Simulation summary

With MS-B86bl, we obtain for ZnTa₂O₆ [C2/m, no. 12] a formation energy of -2.31 eV/atom.
Calculations on Sc4Au3In [R-3m] (+2% biaxial strain in the (10-10) plane) with r²SCAN+SOC yield a density of states within about 0.2 eV of the Fermi level of 0.681 states/eV per atom, an energy relative to the unstrained cell of 7.449 meV/atom and a mean in-plane stress, positive in tension of 2.869 GPa.
With DFT-r2SCAN, we obtain for RbKNa₂SeS [Imm2, no. 44] a formation energy of -1.29 eV/atom.
Calculations on TaMo₅Ir₂ [P4̄m2, no. 115] with DFT-HSE06 yield a calculated band gap of 0.00 eV.
Calculations on Ta₂Os [P3̄m1, no. 164] with DFT-HSE06 yield a bulk modulus of 282 GPa.
With MS2, we obtain for Cu₂CdSiSe₂Te₂ [Fmm2, no. 42] (remark: doubtful: it includes the strain energy of another functional's geometry) a formation energy of -0.20 eV/atom.
With DFT-HSE06, we obtain for FeNi₄ [Immm, no. 71] (+3% biaxial strain in the (100) plane, other dimensions held) a magnetic moment of 1.32 μB/atom. In the lab, unstrained Ni0.8Fe0.2 (alloy, Fm-3m) shows a saturation moment per atom of 1 μB.
With PET-OMat-S (machine-learned potential), we obtain for MgPrZn [P6̄2m, no. 189] a bulk modulus of 46 GPa.
Calculations on ZrNb₂WS₈ [P3m1, no. 156] with r²SCAN+D3(BJ) yield a volume of 19.8 Å³/atom.
With MS-PBEl, we obtain for BaGa₂ [Fd3̄m, no. 227] a volume of 24.7 Å³/atom.
Calculations on Mg₂ZnBe₃As₃H₃ [R3, no. 146] with SOGGA (remark: doubtful: the cell and its end members may not have kept one structure) yield an energy of mixing from MgBeAsH and ZnBeAsH in the P3m1 structure of 13.49 meV/atom.
With MACE-MPA-0 (machine-learned potential), we obtain for Ag₂HgGeS₂Te₂ [C2, no. 5] a shear modulus (Hill average) of 10.98 GPa, a Young's modulus (Hill average) of 29.96 GPa, a Poisson's ratio (Hill average) of 0.365, a longitudinal speed of sound in a polycrystal of 2.949 km/s, a transverse speed of sound in a polycrystal of 1.361 km/s and an elastic Debye temperature of 149.8 K.
Calculations on Ga₅PAsSb₃ [Imm2, no. 44] (at 1 GPa) with DFT-HSE06 yield a calculated band gap of 0.91 eV.
With MACE-MPA-0 (machine-learned potential), we obtain for Pb₄Se₂STe [Cmmm, no. 65] a volume of 30.8 Å³/atom.
Calculations on CdHg3SSeTe2 [Cm] with DFT-HSE06 yield a formation energy of -0.36 eV/atom.
With DFT-r2SCAN, we obtain for RuAl₂ [I4/mmm, no. 139] a lattice constant a of 3.122 Å, a lattice constant c of 8.437 Å, a density of 6.262 g/cm³, a mean distance to the nearest neighbour of 2.584 Å and a mean distance from Ru to its 14 nearest neighbours of 2.779 Å. When RuAl2 (Fddd) is measured, the density is 6.206 g/cm³ (X-ray).
Calculations on Cd₄ZnSTe₄ [R3m, no. 160] with DFT-HSE06 (remark: doubtful: it includes the strain energy of another functional's geometry) yield a formation energy of -0.61 eV/atom.
With DFT-r2SCAN, we obtain for Ti₆AgSn₂ [P6̄2m, no. 189] a formation energy of -0.15 eV/atom.
Calculations on ZrSi₅N₈ [F4̄3m, no. 216] with DFT-HSE06 yield a calculated band gap of 4.53 eV.
Calculations on MgHgZn₂Te₄ [R3m, no. 160] with DFT-PBEsol (remark: without LO-TO splitting) yield a highest zone-center phonon of 270 cm-1.
Calculations on Pb₄S₃Te [Amm2, no. 38] with PBEsol0 yield a calculated band gap of 1.50 eV.
Calculations on YHTeSe [Pm, no. 6] with vdW-DF2 yield a calculated band gap of 1.16 eV.
Calculations on Ti₃Ge [Cmcm, no. 63] with AM05 yield a density of states within about 0.2 eV of the Fermi level of 0.925 states/eV per atom.
With PET-MAD-S 1.6 (machine-learned potential), we obtain for PbGe₃Si [Imm2, no. 44] (+1.5% uniaxial strain along [010]) an energy relative to the unstrained cell of 1.421 meV/atom and a uniaxial stress, positive in tension of 1.183 GPa.
With DFT (LDA), we obtain for MgRh₂Al [Fm3̄m, no. 225] a density of states within about 0.2 eV of the Fermi level of 0.278 states/eV per atom and a mean Fermi velocity of 8.363 10⁵ m/s.
Calculations on 2H beta-GaSe with r²SCAN+D3(BJ) yield a lowest optical phonon at the zone centre (negative if imaginary) of 18.30 cm⁻¹, a mean lattice thermal conductivity at 300 K of 16.99 W/(m K), a lattice thermal conductivity across the c axis at 300 K of 24.83 W/(m K) and a mean lattice thermal conductivity at 300 K with a single isotope of each element of 17.86 W/(m K). In experiments on GaSe (P-6m2), the thermal conductivity is 16.2 W/(m K) (single crystal, in the basal plane, 300 K, read from curves of Guseinov & Rasulov 1966). In experiments on GaSe (phase not stated), the thermal conductivity is 9 W/(m K) (in the basal plane).
Calculations on In3GaTeS3 [Pm] (+0.5% biaxial strain in the (001) plane) with DFT-PBEsol (remark: doubtful) yield a static dielectric constant of 24.3.
Calculations on BaAg₂SnS₂Se₂ [C2, no. 5] with DFT-PBEsol yield a volume of 25.7 Å³/atom.
Calculations on ScInAl₂N₄ [R3̄m, no. 166] with DFT-r2SCAN yield a volume of 10.1 Å³/atom.
With MACE-MPA-0 (machine-learned potential), we obtain for Gd₃Cu₂AgO₆ [C2/m, no. 12] a transverse speed of sound in a polycrystal of 2.247 km/s and an elastic Debye temperature of 294.1 K.
With MACE-MPA-0 (machine-learned potential), we obtain for Si2Ge3C [Imm2] (+1% biaxial strain in the (001) plane) (remark: without LO-TO splitting) a highest zone-center phonon of 478 cm-1.
Calculations on Cs₃Au₂Br [P4/mmm, no. 123] with MACE-MPA-0 (machine-learned potential) yield an elastic constant C44 of 4.79 GPa, a Poisson's ratio (Hill average) of 0.287, a longitudinal speed of sound in a polycrystal of 1.828 km/s, a transverse speed of sound in a polycrystal of 0.999 km/s and an elastic Debye temperature of 95.95 K.